Computed values

compound	space group	system	functional	remark	result	expt.
inverse spinel MgFe2O4	Imma	on the r2SCAN+U structure	PBE0	-	calculated bandgap 3.49 eV	-
C16 Zr2Ni	I4/mcm	-	PBE	-	longitudinal sound speed cl 4.49 km s⁻¹; S-wave velocity VS 1.65 km s⁻¹; Debye temperature θD 206 K	longitudinal speed of sound 4.3 km/s (tetragonal CuAl2-type, 300 K, ultrasonic sound velocity), transverse speed of sound 1.801 km/s (tetragonal CuAl2-type, 300 K, ultrasonic sound velocity), Debye temperature 198 K (single crystal, from elastic constants, pulse-echo-overlap elastic constants at 4.2 K)
fluorite UO2	-	-	PBE	-	unit-cell edge length a 5.423 Å	a = 5.47 Å (cubic)
demicheleite-(Cl) (BiSCl)	Pnma	-	HSEsol	-	volume per atom 25.8 Å³/atom	volume 25.79 Å³/atom (diffraction)
rocksalt RbI	-	-	r²SCAN+rVV10	-	ε_inf 2.72	electronic permittivity 2.58 (290 K)
BaMnF4	Cmc21	-	HSEsol	-	volume per atom 15.5 Å³/atom	volume 15.93 Å³/atom (245 K, diffraction)
2H-SnS2	P-3m1	-	BLYP	it relaxed far from the starting structure; without LO-TO splitting	highest phonon wavenumber at q = 0 (without LO–TO splitting) 317 cm^-1	highest zone-centre phonon 339 cm⁻¹ (single crystal, room-temperature far-infrared reflectivity)
Na2IrO3	C2/m	-	MS2	-	volume per atom 11.2 Å³/atom	-
ε-CoSi	-	-	HSE06	-	aggregate shear modulus 113 GPa; E_iso 287 GPa; ν_iso 0.269; second-order elastic constant C11 342 GPa; second-order elastic constant C12 141 GPa; second-order elastic constant C13 141 GPa	C11 345.3 GPa (single crystal, 300 K), C12 131.3 GPa (single crystal, 300 K)
Ru3Sn7	Im-3m	-	AM05	-	ΔEf -0.24 eV/atom	-
Zn2P2S6	C2/m	on the r2SCAN+rVV10 structure	an optimally tuned hybrid with spin-orbit coupling	-	calculated bandgap 3.62 eV	band gap 3.3 eV (optical absorption)
cubic perovskite KMgF3	-	-	LAK	-	ΔEf -3.69 eV/atom	-